Computed values

LaOs4Sb12 (space group Im-3), at 4 GPa; r²SCAN; calculated band gap 0.00 eV; vs lab value: LaOs4Sb12 (filled skutterudite, Im-3) at ambient pressure: band gap = 0 eV (a metal, no gap)
SnK2Te3 (space group Cmce), ε_biax = -2.25% in the (010) plane; GLLB-SC; calculated band gap 1.94 eV
WNa3N3 (space group Cc), ε_biax = +1.5% in the (010) plane; GGA-PBEsol (remark: doubtful); hole effective mass (harmonic mean over directions) 3.314 mₑ
LaGaO3 (lanthanum gallate) (space group Imma); PBE+D3; volume 12.1 Å³ per atom; vs lab value: LaGaO3 (Pnma): volume = 11.78 Å³/atom (diffraction)
YPd2B2C (space group I4/mmm), on the lattice of YNi2B2C; GGA-PBEsol; calculated band gap 0.00 eV
BiCu2SbS4 (space group P21/m), -2.4% [010] uniaxial strain; GGA-PBE; hole effective mass (harmonic mean over directions) 1.048 mₑ; strain energy E_s 3.023 meV/atom; σ (uniaxial, tension positive) -1.768 GPa
W2MoO9 (space group Cmmm), +2% biaxial strain in the (010) plane; GGA-PBE; a 7.609 angstrom; b-axis length 12.81 angstrom; c 3.906 angstrom; ρ 5.301 g/cc; mean nearest-neighbour distance 1.930 angstrom; shortest W nearest-neighbour distance 1.917 angstrom
trirutile magnesium tantalate, uniaxially strained by +3.6% along [001], zero transverse strain; PET-MAD-S 1.6 (machine-learned potential); strain energy E_s 16.44 meV/atom; σ (uniaxial, tension positive) 12.53 GPa
Tl2ClI (space group Amm2); HSE06@PBE; calculated band gap 2.05 eV
AlAs (aluminum arsenide), ε_biax = -3% in the (001) plane; HSE06@PBE; calculated direct gap E_g,dir 2.691 eV; vs lab value: unstrained AlAs (zinc blende, F-43m): smallest direct gap = 3.03 eV (300 K)
GeSi5 (space group Pm); GGA-PBEsol; hole effective mass (harmonic mean over directions) 0.200 mₑ
Al8Te2Se5S (space group Pm), +4.5% [100] uniaxial strain; PBE+D3(BJ); volume 26.4 Å³ per atom
ScSbSe2Te, ultrathin sheet, biaxial strain ε_∥ = +0.5%; LDA; strain energy E_s 0.293 meV/atom; avg. in-plane σ_2D (tension > 0) 0.474 N/m
SbFeO3 (space group R3m); GGA-PBE; effective mass of electrons 3.16 mₑ
HgCdMg4As4 (space group Pm); GGA-PBEsol; formation energy from the elements -0.39 eV/atom
Sn3Si5 (space group P3m1); PET-MAD-S 1.6 (machine-learned potential); volume 25.4 Å³ per atom